First-principles data

* In2HfSiO7 in No. 8: DD-r2SCANH calculated direct band gap 5.744 eV
* CdI2-type YbI2 in No. 164: DD-RSH-CAM (remark: 4f levels left out) calculated direct band gap 5.914 eV
* Cs2BaCd2Se4 in C2/m: PBEsol+D3(BJ) calculated direct band gap 1.307 eV
* Cs3TaSe3Te in No. 36: MN15-L calculated direct band gap 1.984 eV
* Sb3N5 in C2/c: revPBE0 calculated direct band gap 1.840 eV
* ZnHfO3 in No. 62: HSE06 calculated direct band gap 4.730 eV, optical transition energy (median) 10.27 eV
* C14H12N2S4 in No. 2: N12 calculated direct band gap 0.786 eV
* Sc2S3 in Fddd, +2.4% biaxial strain in the (001) plane: MS-PBEl calculated direct band gap 1.526 eV; vs observed: unstrained Sc2S3 (Fddd): band gap 2.8 eV
* InGaAl4As4P2 in Cm: B3PW91 calculated direct band gap 2.404 eV, optical transition energy (median) 5.609 eV
* h-BN in No. 194, ε = +1.5% along [1-100], all other strain components zero: HSE06 calculated direct band gap 4.735 eV; vs observed: BN (hexagonal (h-BN), P63/mmc): smallest direct gap 6.45 eV (film, doped, 300 K, photocurrent excitation spectroscopy)
* CaBi2O4 in Fd-3m: HSE06 calculated direct band gap 2.789 eV
* Y2Zr2O7 in No. 12: HSE06 calculated direct band gap 6.089 eV
* Cs2SnGeI6 in No. 160, [11-20] axis strained uniaxially by +2%: rev-vdW-DF2 calculated direct band gap 0.310 eV; vs observed: Cs2SnGeI6 (alloy, R3m): band gap 1.5 eV (film, optical absorption)
* InSc4N5 in No. 87: PBE0 calculated direct band gap 3.225 eV
* Sr2Si3O8 in No. 12: LDA calculated direct band gap 4.024 eV
* Cd4SSe2Te in No. 25, at p = 2 GPa: LDA calculated direct band gap 0.195 eV